DFT results

When ScAlSiO5 [P21/c] is calculated with r²SCAN, the V/N is 13 Å³ per atom. When Sr3Zr2O7 [#139] is calculated with r²SCAN, the V/N is 15 Å³ per atom. When CaTaWC [#63] is calculated with r²SCAN, the V/N is 20 Å³ per atom. When Co2MnSiO6 [#2] is calculated with r²SCAN+U, the V/N is 10 Å³ per atom. We ran r²SCAN on bismuth orthoniobate [#9] and found that its V/N is 18 Å³ per atom. As measured, BiNbO4 (P-1) has a volume of 13.55 Å³/atom (diffraction). We ran GGA-PBEsol on LiRh2O4 [#227] and found that its V/N is 11 Å³ per atom. We ran r²SCAN on V3C2 [#63] and found that its V/N is 10 Å³ per atom. We ran r²SCAN on Ir2Au3 [#14] and found that its V/N is 16 Å³ per atom.